HgCdTe2 in P63mc was studied in MACE-MPA-0 (machine-learned potential), where its lowest zone-centre optic mode frequency (negative when imaginary) equals 18.77 cm^-1.

Within r2SCAN meta-GGA, ordered Mg0.25Zn0.75O in No. 156 (-1% biaxial strain in the (0001) plane) is found to have a cell parameter a of 3.219 Å, a lattice constant c of 10.47 Å, a theoretical density of 5.028 g/cc, an average distance from each atom to its closest neighbor of 1.965 Å, a d_min(Zn–first shell) of 1.969 Å and a distance from zinc to the furthest atom in its first coordination sphere of 1.981 Å.

Within DFT-LDA, wurtzite GaP in P63mc is found to have a Debye temperature (elastic) of 443.1 K. Experimentally, GaP (F-43m) has a Debye temperature of 446 K (300 K).

Within SevenNet-l3i5 (machine-learned potential), TaBiPb2S6 in No. 12 (remark: without LO-TO splitting) is found to have a highest optical phonon frequency at Γ of 391 cm^-1.

WHf2C3 in No. 139 was studied in GGA-PBE, where its formation energy from the elements equals -0.59 eV/atom.

Within GFN1-xTB (tight binding), 21R-SiC in R3m (+4.5% uniaxial strain along [1-100], other dimensions held) is found to have an effective mass of electrons of 0.58 m₀. In experiments on unstrained SiC (α, wurtzite, P63mc), the electron mass is 0.6 m_e.

Within GGA-PBEsol, rock-salt YSe in Fm-3m is found to have an atomic volume of 23.0 Å³ per atom. Experiment gives YSe (Fm-3m) a volume of 23.19 Å³/atom (diffraction).

Within HSE06@PBE, LaBN2 in P-1 (+3% biaxial strain in the (010) plane) is found to have a calculated direct band gap of 3.556 eV.

Li4TeO5 in P-1 (-4.5% biaxial strain in the (010) plane) was studied in GGA-PBE, where its effective mass of electrons equals 0.70 m₀.

ordered Ta0.5Nb0.5MoP2 in No. 156 was studied in GGA-PBE, where its formation energy from the elements equals -0.82 eV/atom.

CuAuCs6O2 in No. 187 was studied in HSEsol, where its calculated bandgap equals 2.37 eV.

cubic BP (-2.4% biaxial strain in the (110) plane) was studied in GGA-PBEsol, where its atomic volume equals 11.1 Å³ per atom. In experiments on unstrained BP (F-43m), the volume is 11.77 Å³/atom (diffraction).

ordered Cd0.5Zn0.5S0.5Se0.5 in No. 26 (+1.2% uniaxial strain along [010]) was studied in GGA-PBEsol (remark: without LO-TO splitting), where its highest optical phonon frequency at Γ equals 281 cm^-1.

TaSbO5 in No. 1 (P1 order with 67% unlike pairs) was studied in GGA-PBEsol, where its energy relative to the Pm ordering equals -14.58 meV atom⁻¹.

SnMgO2 in No. 129 was studied in HSE06@PBE, where its calculated bandgap equals 2.78 eV.

Within r2SCAN meta-GGA, CoW in No. 221 is found to have a net magnetic moment μ of 0.00 μB/atom.

Within DFT-LDA, SnAg3 in No. 187 (at 5 GPa) is found to have a relative volume change of -4.182 %.

Within GGA-PBE, ordered Na0.25Li0.75Ta0.5Nb0.5O3 in No. 8 (-1.5% biaxial strain in the (001) plane) is found to have a distance from oxygen to the furthest atom in its first coordination sphere of 2.476 Å and a strain component in the direction normal to (001) of 1.303 %.

Within WC, fcc Ti is found to have an atomic volume of 16.6 Å³ per atom. In the lab, Ti (P63/mmc) shows a volume of 17.66 Å³/atom (diffraction).

Within GGA-PBE, zinc-blende AlN is found to have a calculated direct band gap of 4.179 eV. As measured, AlN (F-43m) has a smallest direct gap of 5.93 eV (film, spectroscopic ellipsometry).

RuHfB in No. 189 was studied in MACE-MPA-0 (machine-learned potential), where its C44 equals 121.5 GPa.

ordered Hf0.6Ti0.4O2 in No. 139 (on the lattice of Hf3Zr2O10) was studied in rSCAN, where its effective mass of electrons equals 2.33 m₀.

Within GGA-PBE, WS2 in No. 194 is found to have a calculated direct band gap of 1.842 eV. In the lab, WS2 (P63/mmc) shows a smallest direct gap of 2.0 eV (300 K, A exciton transition energy, exciton binding not added).

Within GGA-PBE, GeTe in No. 194 is found to have an atomic volume of 27.5 Å³ per atom. In experiments on GeTe (Fm-3m), the volume is 26.81 Å³/atom (diffraction).